{"formula": "tetragonal In2GeSe", "sg": "I-42d", "xc": "the study of doping limits (r2SCAN, against HSE06's band edges)", "n-type doping limit below the conduction-band bottom [eV]": -0.756, "p-type doping limit above the valence-band top [eV]": 0.38}
{"formula": "rhombohedral Zr12Sn3RuO32", "sg": "R3m", "xc": "r²SCAN", "formation energy [eV/atom]": -3.16}
{"formula": "cubic V6IrSi", "sg": "F4132", "xc": "r²SCAN", "density [g/cm³]": 8.34, "energy above competing phases [meV/atom]": 1, "cohesive energy [eV/atom]": 5.51, "states at Fermi level [per eV per atom]": 0.76}
{"formula": "rhombohedral CdGa4As4Se", "sg": "R3m", "xc": "r²SCAN", "bulk modulus [GPa]": 67}
{"formula": "Sc2Ge", "sg": "Pnma", "case": "(103) surface", "xc": "r²SCAN", "work function [eV]": 3.37}
{"formula": "orthorhombic Ho2AlSi2 (0 1 0) surface", "sg": "Immm", "xc": "r²SCAN", "work function [eV]": 4.30}
{"formula": "PrCuGa3", "sg": "I4mm", "case": "face: (1 0 0)", "xc": "r2SCAN+rVV10", "surface energy of the lowest termination of (100) [J/m²]": 1.10, "work function of the lowest termination of (100) [eV]": 4.07}
{"formula": "rhombohedral LuAuO2", "sg": "R-3m", "xc": "HSE06", "computed least direct gap [eV]": 3.52}
{"formula": "hexagonal Ti2GaO (10-12) surface", "sg": "P63/mmc", "xc": "r²SCAN", "surface energy [J/m2]": 1.58}
{"formula": "monoclinic BaSrMgSi2O7", "sg": "P21", "xc": "r2SCAN+U ΔSCF, scaled to measurement", "estimated energy of Ce³⁺'s lowest 4f-5d absorption [eV]": 3.82}
{"formula": "Sr(N3)2", "sg": "Fddd", "case": "neutral N vacancy, N-rich", "xc": "r2SCANh", "formation energy [eV]": 0.59}
{"formula": "monoclinic MnFe4SiB2", "sg": "C2/m", "xc": "r²SCAN", "magnetic moment [μB/atom]": 1.44, "measured": "MnFe4SiB2 (alloy, tetragonal Cr5B3 type, I4/mcm): saturation moment per atom = 1.065 μB (5 K, SQUID magnetometry)"}
{"formula": "hexagonal ScFeGe", "sg": "P-62m", "xc": "r²SCAN", "volume [Å³/atom]": 16.4}
{"formula": "Al2Si2O7", "sg": "C2/c", "case": "start: r²SCAN", "xc": "GW (G₀W₀@r2SCAN)", "computed band gap [eV]": 8.88}
{"formula": "TiSn2O6", "sg": "P42/mnm", "xc": "r²SCAN", "volume [Å³/atom]": 11.6}
{"formula": "SiB3", "sg": "Imma", "case": "interstitial Se", "xc": "the study of a defect (r2SCAN, against HSE06's band edges)", "defect's formation energy in mid-gap, under the growth that favours it [eV]": 3.58, "interstitial's formation energy in mid-gap, from its element [eV]": 2.86}
{"formula": "orthorhombic La2CoGaO6", "sg": "Pmma", "case": "neutral oxygen vacancy (V(O)), O-rich", "xc": "r2SCAN+rVV10", "formation energy [eV]": 3.95}
{"formula": "tetragonal Ag2InAlTe4", "sg": "I-4", "xc": "DD-r2SCANH with spin-orbit coupling", "computed band gap [eV]": 1.67}
{"formula": "monoclinic Ga24ZrGe5O48", "sg": "P2/m", "xc": "r2SCANh", "formation energy [eV/atom]": -2.11}
{"formula": "cubic CaAg2In (1 1 0) surface", "sg": "Fm-3m", "xc": "r²SCAN", "surface energy [J/m2]": 0.71}
{"formula": "triclinic Ag2Zn2Mo3O12", "sg": "P1", "case": "gap: HSE06, wavelength: 589, thickness: 500", "xc": "r2SCAN+U", "computed Kane energy of the transition across the least direct gap [eV]": 0.02}
{"formula": "RuSb7As24Te48", "sg": "Cm", "xc": "r2SCAN+rVV10", "shear modulus [GPa]": 14, "Young's modulus [GPa]": 35}
{"formula": "pyroxene-type BiGaO3", "xc": "r²SCAN", "computed band gap [eV]": 2.38}
{"formula": "orthorhombic SrTiSi2O7", "sg": "Cmcm", "xc": "r2SCAN+rVV10", "elongation of the equilibrium shape": 1.128, "share of the equilibrium shape on its main form of face [%]": 49, "mean surface energy of the equilibrium shape [J/m²]": 1.00}
{"formula": "Sc6Ru5Sn", "sg": "Immm", "xc": "r²SCAN", "bulk modulus [GPa]": 139}
{"formula": "hexagonal YZn3P3", "sg": "P63/mmc", "xc": "r²SCAN", "formation energy [eV/atom]": -0.75}
{"formula": "cubic La3ScO6", "sg": "Ia-3", "case": "no spin", "xc": "r²SCAN", "formation energy [eV/atom]": -3.64}
{"formula": "tetragonal Cu8Si", "sg": "I4/mmm", "xc": "r²SCAN", "bulk modulus [GPa]": 166}
{"formula": "tetragonal Li4CuAgGe2 (1 0 2) surface", "sg": "I-42d", "xc": "r2SCAN+rVV10", "surface energy [J/m2]": 1.04}
{"formula": "tetragonal MnFeCo2", "sg": "P4/mmm", "xc": "r²SCAN", "largest atomic moment [μB]": 3.12, "magnetisation [T]": 2.30, "size of the spin polarisation at Fermi level [%]": 51, "lead of parallel spins over the best other order [meV per magnetic atom]": 191}
{"formula": "Rb2SnAs2", "sg": "Ibam", "xc": "r2SCAN+rVV10", "bulk modulus [GPa]": 21}
{"formula": "orthorhombic HfMnGe2", "sg": "Pbam", "xc": "r²SCAN", "magnetic moment [μB/atom]": 0.00}